First-principles data

[DFT-HSE06] orthorhombic GeSe (Imm2): computed E_g = 1.06 eV [expt.: GeSe (Pnma): band gap 1.0 eV (single crystal, optical absorption)]
[GW (G0W0 from r²SCAN)] rhombohedral InSbSeTe₂ (R-3m): computed E_g = 0.60 eV
[DFT-r2SCAN] La4N2O, (11-20) film, about 9 Å thick (on the ordered crystal's own axes): computed E_g = 0.00 eV
[MS1] triclinic Pb₂Mg₂Se₃Te (P1), (010)-oriented surface, thickness t = 4.2 Å: computed E_g = 2.29 eV
[DFT-r2SCAN] Ga5P2As3 (Imm2): computed E_g = 1.40 eV [expt.: GaAs0.6P0.4 (alloy, F-43m): band gap 1.91 eV (300 K)]
[DFT-HSE06] cubic NiMoTiHf (F-43m), (110)-oriented surface, thickness t = 4.4 Å: computed E_g = 0.00 eV
[DFT (LDA)] monoclinic HgCd₄S₄Te (Cm), (010)-oriented surface, thickness t = 4.2 Å: computed E_g = 2.11 eV
[DFT (LDA)] tetragonal Al₃RhRu₂ (P4/mmm): computed E_g = 0.00 eV
[GW (G0W0 from r²SCAN)] cubic RuCa₂H₆ (Fm-3m), (111)-oriented surface, thickness t = 16.4 Å: computed E_g = 4.05 eV
[DFT-PBEsol] orthorhombic WNb₁₁ (Immm): computed E_g = 0.00 eV
[HSE12] Ag₂Pd₅Sc, (100)-oriented film, approximately 8 Å in thickness, {110}-oriented in the parent tetragonal frame, copper in place of the outermost silver: computed E_g = 0.00 eV
[HSEsol] monoclinic Y₄SrSe₅ (C2/m), (100)-oriented surface, thickness t = 11.8 Å: computed E_g = 0.00 eV
[DFT (LDA)] BaSrPtGe (R3m), (11-20) surface, 8.8 Å film: computed E_g = 0.00 eV
[DFT-PBEsol] tetragonal In₄AuTi₅ (P4/mmm), (110)-oriented surface, thickness t = 8.3 Å: computed E_g = 0.00 eV
[DFT-HSE06] Nb2MoGa2 (P4/mbm): computed E_g = 0.00 eV
[DFT-HSE06] pyrochlore Ti₂Lu₂O₇: computed E_g = 4.30 eV